Simulation summary

Crystal; Symmetry; System; Theory; Remark; Result; measured
Cd₆Se₅Te; R3; ε_[0001] = -1%, uniaxial; DFT-LDA; -; mean ε_trans 0.325 %; -
Hf3VO8; C2/m; -; DFT (PBEsol); -; E_form -3.3 eV per atom; -
bismuth diselenide; P6₃/mmc; -; PET-MAD-S 1.6 (machine-learned potential); doubtful: it includes the strain energy of another functional's geometry; E_form -0.1 eV per atom; -
Cd3Br4Cl2; P-1; -; rev-vdW-DF2; -; electron effective mass 0.29 m0; -
Zn₄GeSiO₈; I-4; -; DFT (PBEsol); doubtful; hole conductivity effective mass (directional harmonic mean) 2.888 m0; -
Co₄Pd₃Ni; Amm2; (001)-plane biaxial strain: -1%; WC; -; total magnetic moment per atom 1.1 μB per atom; -
BaCaTi₂O₆; P4/mmm; -; PW91; -; calculated bandgap 1.8 eV; -
willemite-II trisilicon tetranitride; -; ε_[111] = +0.75%, uniaxial; PET-OMat-S+D3(BJ) (machine-learned potential); -; cell volume per atom 10 Å3/atom; unstrained Si3N4 (P63/m): volume = 10.42 Å³/atom (diffraction)